DFT results

| compound | symmetry | theory | mean atomic volume [A^3/atom] | observed |
|---|---|---|---|---|
| orthorhombic FrLiO4S | No. 62 | r²SCAN | 16.7 | - |
| PdCa$_6$Si$_2$ | P$\bar{6}$2m | r²SCAN | 27.5 | - |
| ZrMnCsF$_7$ | Cmcm | r²SCAN+U | 15.8 | - |
| PuSr$_2$TlBr$_8$ | P2/m | r²SCAN+rVV10 | 37.2 | - |
| GaBa$_3$As$_3$ | Pnma | r²SCAN+rVV10 | 31.9 | - |
| AuCo$_4$Ti | F$\bar{4}$3m | r²SCAN | 12.7 | - |
| Pu$_2$NSCl$_2$ | Pmc2$_1$ | r²SCAN+rVV10 | 22.6 | - |
| Np$_3$CeCs$_4$Se$_8$ | R$\bar{3}$m | r²SCAN+rVV10 | 34.2 | - |
| Y$_5$As$_4$Se | Immm | r²SCAN | 24.5 | - |
| C$_6$H$_8$N$_2$O$_4$ | P2$_1$/c | r²SCAN+rVV10 | 9.3 | volume 10.45 Å³/atom (180 K, diffraction) |
| La2Ir | Cmc21 | r²SCAN | 29.3 | - |
| Ca12Ag6Al | Im-3 | r²SCAN | 30.4 | - |
| Y3Fe3Bi | P63/m | r²SCAN | 23.1 | - |
| GaLiRb$_2$Cl$_6$ | P$\bar{3}$m1 | r²SCAN+rVV10 | 24.6 | - |
| InAc$_2$SbO$_7$ | Imma | r²SCAN | 15.0 | - |
| Rh$_5$LaGe$_2$ | Immm | r²SCAN | 16.8 | - |